DFT results

With MACE-MPA-0 (machine-learned potential), we obtain for orthorhombic ScPb2TaO6 in Amm2, orthorhombic a minimum optical phonon frequency ω_min at the Γ point (imaginary modes negative) of 38.94 1/cm. When CoTe2 (Pnnm) is measured, a = 5.318, b = 6.319 Å (orthorhombic marcasite, single crystal, 293 K, Pnnm setting, single-crystal X-ray diffraction, on the paper's own axes) and the density is 8 g/cm³ (marcasite, from X-ray cell). With rev-vdW-DF2, we obtain for orthorhombic CoTe2 in Pnnm a lattice parameter a of 5.327 angstrom, a cell length b of 6.273 angstrom, a cell length c of 3.892 angstrom, a density of 8.022 g/cm³, a ⟨dNN⟩ of 2.568 angstrom and a shortest Co nearest-neighbor distance of 2.568 angstrom. Calculations on orthorhombic MgZr2O5 in Cmcm, orthorhombic with MACE-MPA-0 (machine-learned potential) yield a volume per atom of 14.1 Å^3/atom. Calculations on orthorhombic ZrNiSi2 in Pmn21, orthorhombic (under biaxial strain of -1% in the (010) plane) with DFT (PBEsol) yield a lattice parameter a of 3.807 angstrom, a cell length b of 5.700 angstrom, a cell length c of 5.128 angstrom, a density of 6.151 g/cm³, a ⟨dNN⟩ of 2.432 angstrom and a min. Ni–1NN distance of 2.339 angstrom. Calculations on TaSnSe4 in P-3m1 (-1.5% biaxial strain in the (0001) plane) with PBE+D3(BJ) yield a lattice parameter a of 3.593 angstrom, a cell length c of 12.25 angstrom, a density of 7.461 g/cm³, a ⟨dNN⟩ of 2.645 angstrom, a min. Se–1NN distance of 2.622 angstrom and a largest Se–ligand distance in the first coordination shell of 2.668 angstrom. With PBE+D3(BJ), we obtain for rhombohedral BiSbSe3 in R3m, rhombohedral (-1.5% axial strain in the [11-20] direction) a volume per atom of 27.1 Å^3/atom. With DFT (PBE), we obtain for rhombohedral GeSi7C8 in R3m, rhombohedral a directionally averaged hole effective mass (harmonic mean) of 0.615 m0. Calculations on t-platinum dibismuthide (under biaxial strain of +1.2% in the (0001) plane) with DFT (PBE) yield a lattice strain perpendicular to the (0001) planes of -1.356 %. Calculations on Ge2Si in Imma (+0.75% shear strain between [001] and [100]) with GFN1-xTB (tight binding) yield a theoretical Eg^dir of 0.167 eV. With GW (G0W0 from PBE), we obtain for trigonal lanthanum yttriate (LaYO3) in P3m1, trigonal (+2% axial strain in the [11-20] direction) a theoretical band gap of 5.49 eV. Calculations on orthorhombic lead monoxide (PbO) in Pmn21, orthorhombic (under biaxial strain of +1.6% in the (010) plane) with rev-vdW-DF2 (remark: without LO-TO splitting) yield a highest optical phonon frequency at Γ of 411 1/cm. With DFT (PBEsol), we obtain for cubic La2ScGaO6 in Fm-3m, cubic (at 5 GPa) a volume per atom of 12.0 Å^3/atom.